formula  symmetry  case  expt.  theory  remark  result
matlockite-type BaFI  P4/nmm  -  a = 4.654 Å; BaFI (P4/nmm): density = 5.45 g/cm³ (Eu-doped)  DFT-PBEsol  -  mass density 5.598 g/cc; ⟨dNN⟩ 2.969 Å; a-axis lattice constant 4.613 Å; lattice constant c 7.897 Å; ⟨d⟩ from the I site to its 9 NNs 3.602 Å
Mg2CdHgTe4  I-4  ε_biax = -3% in the (001) plane  -  DFT-PBEsol  -  hole effective mass (harmonic mean over directions) 0.241 m_0; E_strained − E_unstrained 7.454 meV per atom; mean in-plane stress σ∥ (positive = tensile) -1.184 GPa
Ti3Si5C8  P3m1  -  -  DFT-PBEsol  -  hole effective mass (harmonic mean over directions) 0.523 m_0
FeCoPt  P63/mmc  at 6 GPa  -  PBEsol+DMFT  -  computed bandgap energy 0.00 eV
sodium uranate(V) (NaUO3)  Pm-3m  -  -  SevenNet-l3i5 (machine-learned potential)  -  lowest ω_opt(Γ) (< 0 if imaginary) -61.95 1/cm
Ba2InO4  I4/mmm  -  -  r²SCAN+D4  -  volume per atom 16.8 Å^3/atom
TiNbPd4  C2/m  same cell size and shape as TiVPd4  -  DFT-PBEsol  -  electronic density of states near the Fermi level (within about 0.2 eV) 0.719 states/eV per atom; modulus of rigidity (Hill average) 85.41 GPa; VRH Young's modulus 230.8 GPa; Poisson's ratio from the Hill-averaged bulk and shear moduli 0.351; isotropic aggregate VP 5.821 km/s; transverse acoustic velocity vT in polycrystalline form 2.789 km/s
C4H20B4F2N2O6  P-1  at 3 GPa  -  rev-vdW-DF2  doubtful  hole effective mass (harmonic mean over directions) 5.376 m_0